DFT results

Task: estimate the r²SCAN result for YTe (P6$_3$/mmc).
Answer: atomic volume 29.6 Å³ per atom
Experimentally, YTe (Fm-3m) has a volume of 28.57 Å³/atom (diffraction).

Q: What does GGA-PBEsol give for MgLiBi (P4/nmm)?
A: The atomic volume is 22.7 Å³ per atom.

Task: estimate the r2SCAN+rVV10 result for zinc-blende HgSe.
Answer: atomic volume 29.0 Å³ per atom
When it is measured, the volume is 28.15 Å³/atom (diffraction).

Task: estimate the DFT-LDA result for W$_3$MoS$_2$Se$_6$ (P3m1) (+1.6% (0001) biaxial strain).
Answer: atomic volume 19.3 Å³ per atom

Q: What does GGA-PBE give for Si3C2 (Imm2) (at 20 GPa)?
A: The atomic volume is 10.7 Å³ per atom.

Task: estimate the GGA-PBE result for ScGaN$_2$ (R$\bar{3}$m) (uniaxially strained by -1.5% along [0001]).
Answer: atomic volume 10.5 Å³ per atom

Q: What does WC give for PtGeSTe (R3m)?
A: The atomic volume is 19.7 Å³ per atom.

Q: What does r²SCAN give for rock-salt GaAs?
A: The atomic volume is 19.0 Å³ per atom.
Experimentally, GaAs (F-43m) has a volume of 22.59 Å³/atom (diffraction).